When Sn$_2$Pb$_3$O$_7$ in No. 167 is calculated with SCAN0, the calculated electronic band gap is 4.28 eV. When Co$_4$SrBaO$_8$ in No. 147 (under uniaxial strain of -1.5% in the [0001] direction) is calculated with BLYP, the calculated electronic band gap is 0.00 eV. We ran HSE06+D3(BJ) on VS2 in P63/mmc and found that its calculated electronic band gap is 0.00 eV. When In2Ga4AlP7 in R3m is calculated with HSE, the calculated electronic band gap is 2.06 eV. We ran LDA (VWN) on PbSr$_3$O$_4$ in No. 221 (lattice parameters set to Sr$_3$CaO$_4$ values) and found that its calculated electronic band gap is 1.27 eV. When TiIn$_2$Cl$_6$ in No. 164 is calculated with SCAN+rVV10, the calculated electronic band gap is 1.54 eV. We ran SCAN on ThSeF$_2$ in No. 59 (lattice parameters set to ThSF$_2$ values) and found that its calculated electronic band gap is 2.64 eV. We ran HSEsol on B2 FeCo ((110) plane strained biaxially by +1.5%) and found that its calculated electronic band gap is 0.00 eV. Experiment gives unstrained FeCo (phase not stated) a band gap of 0 eV (metallic, no gap). We ran DFT-LDA on Ta6Te in C2/c and found that its calculated electronic band gap is 0.00 eV. When Y2SiCrO8 in I-4 (at 4 GPa) is calculated with r²SCAN, the calculated electronic band gap is 0.92 eV. When Ir$_7$Zr in No. 225 is calculated with M11-L, the calculated electronic band gap is 0.00 eV. When ordered Sr$_{0.5}$Ca$_{0.5}$As$_2$ in No. 12 is calculated with HISS+SOC, the calculated electronic band gap is 0.00 eV. When Ni$_5$Pd$_4$CoFe in No. 8 ((001) plane strained biaxially by -3%) is calculated with HSE, the calculated electronic band gap is 0.00 eV. When SnTaHfSe$_6$ in No. 156 is calculated with HSE06+D3(BJ), the calculated electronic band gap is 0.00 eV. When InHg$_2$LiSe$_2$S$_2$ in No. 81 ((001) plane strained biaxially by +2%) is calculated with HSE03, the calculated electronic band gap is 1.28 eV. We ran r2SCAN-L on Hf2IrRhPd2Ga2 in P-4m2 and found that its calculated electronic band gap is 0.00 eV. We ran mBJ on AuCu$_3$S$_2$ in No. 155 (ε = +4.5% along [0001], all other strain components zero) and found that its calculated electronic band gap is 1.59 eV. We ran GGA-PBEsol on In2GaAlN4 in Amm2 and found that its calculated electronic band gap is 0.69 eV. When Sn$_2$Si$_2$CGe$_3$ in No. 35 is calculated with SCAN, the calculated electronic band gap is 0.00 eV. When Sc$_3$O in No. 182 is calculated with HSE, the calculated electronic band gap is 0.00 eV. When Au$_2$AgPSe$_4$ in No. 121 is calculated with SCAN0, the calculated electronic band gap is 1.18 eV. We ran TPSS on Ca2HfNb3Ir4 in C222 and found that its calculated electronic band gap is 0.00 eV. We ran HSE06+D3 on TeSe in P1 (+1% uniaxial strain along [100]) and found that its calculated electronic band gap is 1.38 eV. As measured, unstrained Se0.5Te0.5 (alloy, P3121) has an optical gap of 0.75 eV (approximate, nominal composition, optical absorption). When L12 Ni3Sn in Pm-3m (+1.2% uniaxial strain along [001]) is calculated with HSE, the calculated electronic band gap is 0.00 eV. Measurements on unstrained Ni3Sn (P63/mmc) find a band gap of 0 eV (a metal, no gap). When In$_5$P$_2$Bi$_2$Sb in No. 5 is calculated with r2SCAN+rVV10, the calculated electronic band gap is 0.00 eV. When In$_3$Sc$_2$Hf$_3$ in No. 71 is calculated with r²SCAN, the calculated electronic band gap is 0.00 eV. We ran M06-HF on C$_{18}$H$_4$I$_4$N$_4$S$_4$ in No. 2 (pressure: 4 GPa) and found that its calculated electronic band gap is 6.80 eV. We ran GGA-PBEsol on TaYO$_4$ in No. 13 (lattice parameters set to TiTaO$_4$ values) and found that its calculated electronic band gap is 3.76 eV. Measurements on TaYO4 (P2/c) find an optical gap of 5.1 eV (at an unstated temperature, from absorption and luminescence, on a powder). When Rb$_2$AsSnH in No. 11 is calculated with HSE, the calculated electronic band gap is 1.06 eV. When Li4HF3 in Pm-3m (-0.75% uniaxial strain along [111]) is calculated with HSE, the calculated electronic band gap is 8.66 eV. When Cd$_6$MgTe$_7$ in No. 160 (lattice parameters set to MgZn$_6$Te$_7$ values) is calculated with HSE, the calculated electronic band gap is 2.29 eV. We ran HSE on Bi$_2$Tl$_2$Ca in No. 63 and found that its calculated electronic band gap is 0.00 eV.